Computed values

At the PBEsol0 level, ZnIn₂SnAs₄ (I4̄2m) shows a volume of 25.9 Å³/atom.
According to r2SCAN+D4+SOC, C₁₂H₈AuN₅O₃ (C2) (+1.5% isotropic strain within the (001) plane) has a volume of 11.5 Å³/atom.
According to PET-MAD-S 1.6 (machine-learned potential), Pb₄HgTe₅ (I4/mmm) (-2% isotropic strain within the (001) plane) has a volume of 32.9 Å³/atom.
At the r2SCAN level, Fe₈Si (I4/mmm) (spin-restricted) shows a volume of 10.1 Å³/atom.
At the PBEsol level, Hf₂Ni₂SiGe₃ (Amm2) shows a volume of 15.2 Å³/atom.
At the MACE-MPA-0 (machine-learned potential) level, Sr2LaTaO6 (R-3) shows a volume of 15.6 Å³/atom.
In experiments on unstrained Rb2FeF5 (Pnma), the volume is 16.48 Å³/atom (diffraction). According to PET-OMat-S (machine-learned potential), Rb₂FeF₅ (P4/mmm) (-3% axial strain in the [001] direction) has a volume of 20.0 Å³/atom.
Measurements on unstrained MnPd (P4/mmm) find a volume of 14.84 Å³/atom (diffraction). According to optB86b-vdW, MnPd (P4/mmm) (-0.75% axial strain in the [001] direction) has a volume of 14.2 Å³/atom.
At the TM level, Ti₂N₂Te (P3̄m1) shows a volume of 14.1 Å³/atom.
According to PET-OMAD-S (machine-learned potential), Sc₄PdCu₂Ga (R3̄m) (-0.5% isotropic strain within the (112̄0) plane) has a volume of 17.1 Å³/atom.
At the r2SCAN level, Zr₂RuCo (R3̄m) (remark: not the ground state) shows a volume of 17.0 Å³/atom.
At the LDA level, strontium trisulfide (Aea2) (+1.2% isotropic strain within the (001) plane) shows a volume of 23.4 Å³/atom.